- C5 Ti1 V4 (R-3m): r2SCAN+D3(BJ) DOS within ~0.2 eV of E_F 0.392 states/eV per atom
- Mo1 Ta1 (Fd-3m), constrained to the WMo lattice: DFT-PBEsol Poisson's ratio ν_H in the Hill approximation 0.354, longitudinal sound speed in the polycrystalline material 5.373 km/s, polycrystalline transverse sound velocity 2.555 km/s, Debye temperature (elastic) 343.1 K
- Ca1 Mn1 O2 (P4/mmm), AFM ↑↑↓↓: hybrid DFT (HSE06) computed band gap 0.0 eV
- Ga2 Mg2 S2 Se3 (P-3m1): r2SCAN+rVV10 average electron effective mass 0.17 m₀
- Ge2 Mg1 S2 Te1 (P-3m1): DFT (r2SCAN) hole conductivity effective mass (directional harmonic mean) 0.364 m₀
- silane (C2/c): r2SCAN0 photon energy at which the absorption coefficient reaches 10 μm⁻¹ 9.276 eV, imaginary refractive index (589 nm) 0.000, imaginary refractive index (193 nm) 0.000
- CsErS2 (R-3m): PBEsol+SOC maximum spin magnetic moment on a single atom 2.601 Bohr magnetons, maximum magnitude of the site-projected orbital moment 3.148 Bohr magnetons
- Be1 Cu2 S4 Zr1 (C2): PET-MAD-S 1.6 (machine-learned potential) V/N 18 Å3/atom
- Ir3 Ta1 (R-3m): DFT-PBEsol V/N 15 Å3/atom [measured: Ir3 Ta1 (Pm-3m): volume = 14.70 Å³/atom (diffraction)]
- Al1 N2 Nb3 (P63/mmc): DFT-PBEsol (remark: without LO-TO splitting) top zone-centre optical mode 553 cm⁻¹
- MnNi3Ga2 (P-3m1), spins up-up-down: AM05 magnetic moment per atom 0.2 μ_B/atom
- Bi4 Cu1 Pd3 Sr2 (P-4m2), under uniaxial strain of -0.8% in the [100] direction: HISS V/N 25 Å3/atom
- Re2 S4 Se2 Ti1 (P3m1): DFT (LDA) DOS within ~0.2 eV of E_F 0.580 states/eV per atom
- S4 Sc1 (P4/mcc): DFT-PBEsol (remark: doubtful) DOS within ~0.2 eV of E_F 0.276 states/eV per atom
- Pd2Pt6In (Imm2), +1.5% biaxial strain in the (100) plane: hybrid DFT (HSE06) DOS within ~0.2 eV of E_F 0.685 states/eV per atom, total energy per atom referenced to zero strain 2.101 meV/atom, ⟨σ_∥⟩ (tension positive) 1.602 GPa
- Al1 S2 Sc4 Se1 (P2/m): DFT (r2SCAN) V/N 19 Å3/atom
- L10 NiFe (P4/mmm), under uniaxial strain of +2.25% in the [110] direction: DFT (LDA) computed band gap 0.0 eV
- As4 Cs1 K1 Mg4 Na2 (I4mm): PET-OMAD-S (machine-learned potential) arithmetic mean of the Voigt and Reuss shear moduli 13.68 GPa, polycrystalline Young's modulus (Hill) 34.02 GPa, elastic stiffness constant C11 56.89 GPa, elastic stiffness constant C12 15.09 GPa, elastic stiffness constant C13 12.41 GPa, elastic stiffness constant C33 23.62 GPa
- Al1 H6 Li1 Rb2 (Fm-3m): hybrid DFT (HSE06) photon energy at which the absorption coefficient reaches 10 μm⁻¹ 5.868 eV, power reflection coefficient at 589 nm 8.750 %, index of refraction at 589 nm 1.840, imaginary refractive index (589 nm) 0.000, index of refraction at 193 nm 2.658, imaginary refractive index (193 nm) 1.169
- C2H5N7O4 (P21/c): r2SCAN+rVV10 V/N 9 Å3/atom [measured: volume = 9.37 Å³/atom (153 K, diffraction)]
- Pt2PdNi3 (P2/m): PBEsol+DMFT largest persistent d-electron local moment in the paramagnet 0.380 Bohr magnetons, largest instantaneous d-shell magnetic moment 1.059 Bohr magnetons, quasiparticle mass enhancement factor m*/m_b 1.768
- Ag2 Li1 Sb1 Te4 (I-42m): DFT (r2SCAN) (remark: doubtful: the gap is so narrow that the bands may be inverted) hole conductivity effective mass (directional harmonic mean) 0.158 m₀
- C1 N4 O1 Zr6 (C2), +1.5% isotropic strain within the (001) plane: DFT (r2SCAN) V/N 13 Å3/atom
- C4 Cl6 Ge2 O4 Ru1 (P21/c), under 2 GPa: PET-OMat-S+D3(BJ) (machine-learned potential) V/N 19 Å3/atom [measured: C4 Cl6 Ge2 O4 Ru1 (P21/c) at ambient pressure: volume = 22.58 Å³/atom (diffraction)]
- SrAu2Se2 (C2/c): DFT (LDA) (remark: doubtful: it includes the strain energy of another functional's geometry) formation energy per atom -0.7 eV atom⁻¹
- As2 Cr1 Se6 (R3), +0.8% isotropic strain within the (0001) plane: hybrid DFT (HSE06) maximum spin magnetic moment on a single atom 3.025 Bohr magnetons
- Ru2PtAl4 (R-3m): MACE-MPA-0 (machine-learned potential) arithmetic mean of the Voigt and Reuss shear moduli 81.66 GPa, polycrystalline Young's modulus (Hill) 212.8 GPa, elastic stiffness constant C11 304.2 GPa, elastic stiffness constant C12 121.2 GPa, elastic stiffness constant C13 122.9 GPa, elastic stiffness constant C33 279.6 GPa
- Ba2 In1 Li6 (P-3m1), under uniaxial strain of +1.5% in the [0001] direction: hybrid DFT (HSE06) V/N 29 Å3/atom
- Cd5 S2 Se3 (I4/mmm): optB88-vdW DOS within ~0.2 eV of E_F 0.239 states/eV per atom
- As2 Ba1 O8 Ti1 (P-3), +1.5% isotropic strain within the (0001) plane: hybrid DFT (HSE06) computed direct band gap 4.720 eV, total energy per atom referenced to zero strain 1.031 meV/atom, ⟨σ_∥⟩ (tension positive) 0.913 GPa
- C15 ZrMo2 (Fd-3m): DFT (r2SCAN) Poisson's ratio ν_H in the Hill approximation 0.362, longitudinal sound speed in the polycrystalline material 5.688 km/s, polycrystalline transverse sound velocity 2.647 km/s, Debye temperature (elastic) 336.8 K [measured: longitudinal speed of sound = 5.733 km/s (polycrystal, 99.3% dense, ultrasonic), transverse speed of sound = 2.762 km/s (polycrystal, 99.3% dense, ultrasonic)]
- ScMnGe (P4/nmm): HISS magnetic moment per atom 1.3 μ_B/atom